- Mo2S3Se (P-3m1), P-3m1 order with 5% unlike pairs: DFT (LDA) cell volume per atom 17.5 Å³/atom
- Al$_{6}$PAs$_{5}$ (P3m1, no. 156): GFN1-xTB (tight binding) cell volume per atom 21.6 Å³/atom
- NbW (R-3m): SevenNet-l3i5 (machine-learned potential) cell volume per atom 17.4 Å³/atom
- Pt4GeSi3 (Pm): PET-OMat-S (machine-learned potential) cell volume per atom 15.7 Å³/atom
- Sc3Co9Sn3Si2 (P-62m): DFT-PBE cell volume per atom 14.2 Å³/atom
- HfZr$_{2}$C$_{2}$N (P3m1, no. 156): DFT-PBEsol cell volume per atom 12.3 Å³/atom
- ordered Rb$_{0.5}$K$_{0.5}$CdF$_{3}$ (Fm$\bar{3}$m, no. 225): vdW-DF2 cell volume per atom 18.5 Å³/atom
- CoNiAl$_{3}$ (R3m, no. 160), -2% isotropic strain within the (0001) plane: DFT-PBEsol cell volume per atom 13.0 Å³/atom
- cristobalite-type GeO$_{2}$ (P4$_{1}$2$_{1}$2, no. 92): SevenNet-l3i5+D3(BJ) (machine-learned potential) cell volume per atom 14.6 Å³/atom; vs lab value: GeO2 (P42/mnm): volume 9.23 Å³/atom (diffraction)
- α-HgI$_{2}$ (P4$_{2}$/nmc, no. 137): vdW-DF-cx (remark: doubtful: it relaxed to a cell whose proportions differ from the given one's by over 8%) cell volume per atom 37.3 Å³/atom; vs lab value: volume 39.46 Å³/atom (diffraction)
- Pt$_{3}$Ni$_{2}$Ge$_{2}$Si$_{3}$ (Cmmm, no. 65): r²SCAN+rVV10 cell volume per atom 14.7 Å³/atom
- ordered Ge$_{0.125}$Si$_{0.875}$ (R3, no. 146), +2.4% isotropic strain within the (0001) plane: GFN1-xTB (tight binding) cell volume per atom 21.2 Å³/atom
- Ti$_{2}$Nb$_{3}$N$_{5}$ (R$\bar{3}$m, no. 166), P = 20 GPa: PET-OMat-S (machine-learned potential) cell volume per atom 9.8 Å³/atom
- SiC (Imm2, no. 44): DFT-PBE cell volume per atom 11.5 Å³/atom; vs lab value: SiC (R3m): volume 10.36 Å³/atom (diffraction)
- w-BN (P6$_{3}$mc, no. 186): DFT (LDA) cell volume per atom 5.8 Å³/atom; vs lab value: BN (F-43m): volume 5.91 Å³/atom (diffraction)
- ScNbSi2 (Pmc21), -1.5% biaxial strain in the (001) plane: PET-OMat-S (machine-learned potential) cell volume per atom 16.2 Å³/atom